Calculated properties

At the PBE level, ordered Ge₀.₇₅Sn₀.₂₅ (No. 186) shows an average volume per atom of 27.1 Å³ per atom.
At the PBEsol level, NiCoHf₂Si₂ (No. 160) (+1% strain applied along the [0001] axis) shows a ⟨ε⊥⟩ of -0.373 %.
At the r2SCAN level, δ′-NbN (P63/mmc) (started as P63/mmc) shows an average volume per atom of 10.7 Å³ per atom. When NbN (P63/mmc) is measured, the volume is 10.55 Å³/atom (diffraction).
According to MACE-MPA-0 (machine-learned potential), MnTaB₄ (No. 160) has an elastic stiffness coefficient c44 of 190.9 GPa.
At the r²SCAN+D3(BJ) level, In2Ga6Te3Se5 (P3m1) (+1.2% shear strain between [1-100] and [0001]) shows a theoretical lowest direct band-gap energy E_dir of 0.850 eV.
At the PBEsol level, InBaAs (No. 109) shows a mean density of states in a window of roughly ±0.2 eV centred on EF of 0.360 states/eV per atom.
At the PBEsol level, M'-TaYO₄ (No. 13) (-2.4% isotropic strain within the (001) plane) shows an average volume per atom of 11.7 Å³ per atom. In the lab, unstrained TaYO4 (P2/c) shows a volume of 12.21 Å³/atom (diffraction).
According to PBE, SrCaRu2O6 (I-42m) (+1% biaxial strain in the (001) plane) has a magnetic moment of 0.38 μB per atom.